Computed values

- CuInN2Ti4 [No. 187]: DFT-PBEsol D(E) averaged from about 0.2 eV below to about 0.2 eV above E_F 0.644 states/eV per atom, arithmetic mean of the Voigt and Reuss shear moduli 65.99 GPa, Young's modulus E in the Hill approximation 173.9 GPa, C11 290.2 GPa, C12 90.25 GPa, C13 100.6 GPa
- A15 SbV3: MACE-MPA-0 (machine-learned potential) average volume per atom 15.1 Å3/atom [measured: volume 14.71 Å³/atom (diffraction)]
- Pt4SiSn3Ti4 [No. 215]: PET-OMAD-S (machine-learned potential) polycrystalline transverse sound velocity 2.424 km/s, Debye temperature from elastic constants 304.7 K
- CaGa6Zn [No. 123]: DFT-r2SCAN (remark: without LO-TO splitting) top zone-centre optical mode 208 cm^-1